CaMg3La2Ir4 (C222) / r2SCAN / volume 22 Å³/atom
Ca2MoRuO6 (C2/m, monoclinic) / r2SCAN / volume 11 Å³/atom
cubic CsSbN<sub>2</sub> (Fd-3m), P = 2 GPa / r2SCAN / volume 22 Å³/atom
tetragonal intermetallic VHg<sub>2</sub> (I4/mmm) / MACE-MPA-0 (machine-learned potential) / volume 20 Å³/atom
monoclinic Ga<sub>6</sub>SbN<sub>2</sub>As<sub>5</sub> (Cm) / r2SCAN / volume 20 Å³/atom
C3H6CrN2O6 (P21/m) / r2SCAN+rVV10 / volume 10 Å³/atom
orthorhombic Sn<sub>2</sub>Pb<sub>2</sub>SeS<sub>3</sub> (Cmmm), +1% uniaxial deformation along [001] / r2SCAN+rVV10+SOC / volume 26 Å³/atom
rutile SnO2 (P42/mnm), +0.8% uniaxial strain along [110] / HISS / volume 12 Å³/atom [observed: unstrained SnO2 (P42/mnm): volume 11.92 Å³/atom (diffraction)]
trigonal AlIn<sub>3</sub>P<sub>2</sub>Sb<sub>2</sub> (P3m1) / PBEsol / volume 28 Å³/atom
orthorhombic intermetallic Ag<sub>3</sub>Au<sub>5</sub>Al<sub>6</sub> (Amm2), P = 5 GPa / r2SCAN / volume 16 Å³/atom
Ca2Rh (Fm-3m) / r2SCAN / volume 27 Å³/atom
monoclinic NbO<sub>2</sub> (niobium dioxide) (P2<sub>1</sub>/c) / PBEsol / volume 12 Å³/atom [observed: NbO2 (I41/a): volume 11.69 Å³/atom (diffraction)]
monoclinic Sc<sub>4</sub>SiS<sub>4</sub> (Cc) / PBEsol / volume 19 Å³/atom
monoclinic B<sub>2</sub>PAs (Cm) / r2SCAN / volume 13 Å³/atom
CaTiIrAl (P4/nmm) / PBEsol / volume 17 Å³/atom
hexagonal ZrS (zirconium monosulfide) (P6<sub>3</sub>mc) / MS0 / volume 22 Å³/atom [observed: ZrS (P4/nmm): volume 19.88 Å³/atom (diffraction)]